Calculated properties

r2SCAN+rVV10 run on Ge₂Al₂O₅ in P3̄m1, #164, on the lattice of Ge2Ga2O5 finished: average electron effective mass = 0.66 mₑ
LDA run on ordered SrBr₁.₅I₀.₅ in P6̄m2, #187, +0.75% biaxial strain in the (10-10) plane finished: mean atomic volume = 45.7 Å³ per atom
PBE run on rock-salt AgF in Fm-3m finished: avg. Fermi velocity vF = 2.001 10⁵ m/s
r2SCAN run on WMo₂Zr₃N₆ in P3m1, #156 finished: D(E) averaged from about 0.4 eV below to about 0.4 eV above EF = 0.369 states/eV per atom
LDA run on Ge₂Y₂Te₅ in P3̄m1, #164, -1.5% uniaxial strain along [1-100] finished: hole conductivity effective mass (directional harmonic mean) = 0.296 mₑ, strain energy Es = 1.486 meV/atom, σ_uniaxial (tensile > 0) = -1.075 GPa
PET-OMat-S (machine-learned potential) run on hexagonal LaH3O3 in P63/m finished: mean atomic volume = 10.4 Å³ per atom
LDA run on ScTe in Fm3̄m, #225, on the lattice of ScSe finished: computed electronic band gap = 0.00 eV
r2SCAN run on HgTe in P3₂21, #154, +0.5% biaxial strain in the (0001) plane (remark: without LO-TO splitting) finished: maximum zone-center phonon frequency (no LO-TO splitting) = 178 cm-1 [experimental value: HgTe (zinc blende, F-43m): highest zone-centre phonon = 116 cm⁻¹ (film, 1.5 K, resonant Raman scattering)]
EAM (force field) run on Co3Pt2Ni3 in Pm, +1.5% uniaxial strain along [010] finished: mean atomic volume = 12.0 Å³ per atom
PET-MAD-S 1.6 (machine-learned potential) run on Al₂Ga₂B₃As₇ in I4̄m2, #119, -2.4% uniaxial strain along [100] finished: strain energy Es = 5.409 meV/atom, σ_uniaxial (tensile > 0) = -3.942 GPa
PBE+D3(BJ) run on TaSnSe4 in P-3m1 finished: single-crystal elastic constant C33 = 47.43 GPa, single-crystal elastic constant C44 = 14.16 GPa, isotropic Poisson ratio (VRH) = 0.239
PBEsol run on Ni₆Pd in Immm, #71, -0.8% biaxial strain in the (010) plane finished: d_max from Ni to its first coordination shell = 2.761 Å, lattice strain perpendicular to the (010) planes = 1.051 %
LDA run on Ti₂NbZrSi₄ in Cmmm, #65 finished: D(E) averaged from about 0.2 eV below to about 0.2 eV above EF = 0.577 states/eV per atom
optB86b-vdW run on WTaO₄ in P6̄m2, #187 finished: D(E) averaged from about 0.2 eV below to about 0.2 eV above EF = 0.502 states/eV per atom
PBE run on ScAgV2O6 in I-42m finished: magnetic moment per atom = 0.20 μB per atom
r2SCAN run on W2TiVO8 in Cm finished: mean atomic volume = 11.2 Å³ per atom
PBEsol run on Ga₇P₄As₂Sb in R3m, #160, +0.75% uniaxial strain along [0001] finished: computed electronic band gap = 0.00 eV
MACE-MPA-0 (machine-learned potential) run on AlAg₅Sc₂ in R3̄m, #166, -1% uniaxial strain along [11-20] finished: strain energy Es = 0.140 meV/atom, σ_uniaxial (tensile > 0) = -0.230 GPa
PBE run on Sr₄SbNbS₈ in C2/m, #12, on the lattice of Ba4SbNbS8 (remark: doubtful: the average over energy may be far from the value at the Fermi level itself, and can even change the other way) finished: D(E) averaged from about 0.4 eV below to about 0.4 eV above EF = 0.169 states/eV per atom
PBE+U run on WNi₆Ca₄O₁₆ in Fmm2, #42 finished: mean atomic volume = 16.7 Å³ per atom
MACE-MPA-0 (machine-learned potential) run on Pd₂Pt₂Fe₃Mn in Pmmm, #47, -2.4% uniaxial strain along [100] finished: mean atomic volume = 14.1 Å³ per atom
SevenNet-0 (machine-learned potential) run on Zn₆Hg₂S₇Se in P3m1, #156 finished: enthalpy of formation = -0.60 eV/atom
PBEsol run on alpha-Li₃N, +2% biaxial strain in the (0001) plane, other dimensions held finished: strain energy Es = 3.957 meV/atom, half-trace of the in-plane stress tensor (compression negative) = 2.860 GPa
SevenNet-0 (machine-learned potential) run on Mg₂Ge₂N₃Cl₃ in R3, #146, +2.4% biaxial strain in the (10-10) plane finished: strain energy Es = 6.498 meV/atom, half-trace of the in-plane stress tensor (compression negative) = 2.536 GPa